formula	symmetry	system	functional	remark	result	lab value
In₂K₂SiGe₃O₁₂	P1, no. 1	-	DFT (r2SCAN)	-	calculated density 4.715 g cm⁻³; mean nearest-neighbour distance 1.842 angstrom; lattice parameter a 5.574 angstrom; length of lattice vector b 6.956 angstrom; c 7.023 angstrom; average bond length from Ge to its 4 closest atoms 1.757 angstrom	-
Sc2PN	P4/mmm	at 4.5 GPa	HSE12	-	mean density of states in a window of roughly ±0.2 eV centred on E_F 0.030 states/eV per atom	-
TlCaO₆I	P312, no. 149	-	PBEsol+D3	-	K_0 86 GPa	-
CaIn2O4	Cmcm	-	r2SCAN+D3(BJ)-ATM	-	total (electronic + ionic) dielectric constant 17.5	-
Ca₂RbKAsSb	P4mm, no. 99	-	DFT (PBEsol)	-	average volume per atom 36.1 A^3/atom	-
AgBaP	P6̄m2, no. 187	ε_[0001] = -3%, uniaxial	hybrid DFT (HSE06)	-	calculated energy band gap 0.75 eV	-
Zn₂Hg₂CdSe₅	R3m, no. 160	under biaxial strain of +2.4% in the (0001) plane	Stillinger-Weber (force field)	-	average volume per atom 26.4 A^3/atom	-
Sc₂SeSCl₂	Pmm2, no. 25	-	LC-ωPBE	-	calculated energy band gap 7.32 eV	-
Ga₃PtTa₂	R3̄m, no. 166	-	HISS	without LO-TO splitting	highest-frequency Γ mode without LO–TO splitting 356 cm^-1	-
InLiSe₂	R3̄m, no. 166	-	hybrid DFT (HSE06)	-	calculated energy band gap 1.67 eV	InLiSe2 (Pna21): band gap = 2.86 eV
Ga₆LaSi	P4/mmm, no. 123	-	PET-MAD-S 1.6 (machine-learned potential)	-	average volume per atom 19.5 A^3/atom	-
CaSrBaB₂O₆	Cm, no. 8	-	DFT (PBEsol)	-	total (electronic + ionic) dielectric constant 13.1	-
TiZr₂HfN₄	Pmm2, no. 25	-	hybrid DFT (HSE06)	-	average volume per atom 11.2 A^3/atom	-
PtTiS₂Se₂	P3̄m1, no. 164	at a pressure of 3 GPa	DFT-LDA	-	average volume per atom 17.6 A^3/atom	-
Mg₅C	R3̄m, no. 166	-	rVV10	-	K_0 37 GPa	-
chalcopyrite MgSiAs2	I-42d	+1.8% shear strain between [001] and [100]	DFT (PBEsol)	doubtful	total (electronic + ionic) dielectric constant 12.6	-
hexagonal Ga₂S₃	-	-	DFT-LDA	-	calculated E_g (direct) 1.646 eV	Ga2S3 (monoclinic, Cc): band gap = 3.05 eV (single crystal, 300 K, thermoreflectance)
Al₆CuIr₂	P3̄m1, no. 164	-	TM	-	mean density of states in a window of roughly ±0.2 eV centred on E_F 0.427 states/eV per atom	-
MnIrCaSi₂	I4̄m2, no. 119	-	hybrid DFT (HSE06)	without LO-TO splitting	highest-frequency Γ mode without LO–TO splitting 386 cm^-1	-
AlZn₃	Pm3̄m, no. 221	-	vdW-DF3-opt2	-	average volume per atom 15.0 A^3/atom	-
Ru₂ZrGe	Fm3̄m, no. 225	-	DFT (r2SCAN)	-	lattice parameter a 6.245 angstrom; calculated density 9.983 g cm⁻³; mean nearest-neighbour distance 2.704 angstrom; average bond length from Ge to its 8 closest atoms 2.704 angstrom	-
AgHg2AlTe4	I-42m	at 1.5 GPa	DFT (PBEsol)	-	average volume per atom 31.3 A^3/atom	-
Ga₂Li₂Se₃Te	C2, no. 5	under biaxial strain of -1% in the (010) plane	DFT (PBEsol)	-	calculated E_g (direct) 1.968 eV	-
RhIr₂Fe	I4̄m2, no. 119	at a pressure of 2 GPa	DFT-LDA	-	mean density of states in a window of roughly ±0.2 eV centred on E_F 1.188 states/eV per atom; avg. Fermi velocity v_F 4.038 10⁵ m/s; spin polarisation in the vicinity of the Fermi level -6.92 %; max. atomic spin moment m_s 1.493 Bohr magnetons	-
GaAlPSb	P-4m2	at 3 GPa	hybrid DFT (HSE06)	-	calculated energy band gap 1.06 eV	-
Pd₃TaSi₂	P4/mmm, no. 123	-	DFT (PBEsol)	-	average volume per atom 14.4 A^3/atom	-
FeK₂GeTe₄	I4̄2m, no. 121	ε_[001] = -0.5%, uniaxial	DFT (PBEsol)	-	lowest Γ-point phonon frequency excluding acoustic modes (imaginary reported as negative) 42.65 cm^-1	-
CdBa₃N₂O	P4/mmm, no. 123	-	DFT-LDA	-	calculated E_g (direct) 0.330 eV	-
Sb₂SO₆	C2/c, no. 15	-	DFT (r2SCAN)	without LO-TO splitting	highest-frequency Γ mode without LO–TO splitting 1190 cm^-1	-
K₄SSe	P4/mmm, no. 123	-	DFT (PBEsol)	-	total (electronic + ionic) dielectric constant 6.2	-
ZnBaO₂	Cmcm, no. 63	under biaxial strain of -0.5% in the (001) plane	DFT (PBEsol)	-	strain-induced change in total energy 0.729 meV/atom; mean in-plane stress (negative in compression) -1.170 GPa	-
Zn₃Ni₂Co	P4/mmm, no. 123	-	DFT (r2SCAN)	-	calculated density 8.985 g cm⁻³; mean nearest-neighbour distance 2.455 angstrom; lattice parameter a 2.855 angstrom; c 8.444 angstrom; average first-shell bond length around the Zn site 2.539 angstrom	-